Calculated properties

We ran HSE06+D3 on tetragonal Mn15Si26 [I-42d, #122] and found that its V/N is 12 Å^3/atom. Experimentally, it has a volume of 12.18 Å³/atom (diffraction).
When tetragonal HgIn2Te4 [I-42m, #121] is calculated with optB86b-vdW, the ΔE_f is -0.2 eV per atom.
When D024 ZrPd3 [P63/mmc, #194] is calculated with DFT (PBE), the lattice parameter a is 5.684 Å and the lattice parameter c is 9.343 Å. Experimentally, it has a = 5.61 Å (hP16).
When monoclinic CeWO4Cl [Pc, #7] is calculated with DFT (r2SCAN), the cohesive energy per atom is 6.36 eV per atom.
We ran PBE+D3 on SmPd2Al3 [P6/mmm] and found that its ΔE_f is -0.8 eV per atom.
We ran G0W0 from r2SCAN on tetragonal Bi2O2Se [I4/mmm, #139] (with r2SCAN cell and atomic positions) and found that its calculated bandgap is 1.2 eV.
When NdB4 [P4/mbm] is calculated with revTPSS, the ΔE_f is -0.6 eV per atom. As measured, it has a formation enthalpy of -266 kJ/mol, or -0.552 eV per atom (give or take 0.016, at 298 K).
When Ni2Si [Pnma] is calculated with LAK, the orientation-averaged shear modulus G is 64.8 GPa, the isotropic modulus of elasticity E is 174 GPa, the polycrystalline Poisson's ratio ν is 0.346, the elastic constant C11 is 184 GPa, the elastic constant C12 is 154 GPa and the elastic constant C13 is 152 GPa. As measured, Ni2Si (Pnma) has a Young's modulus of 160.88 GPa.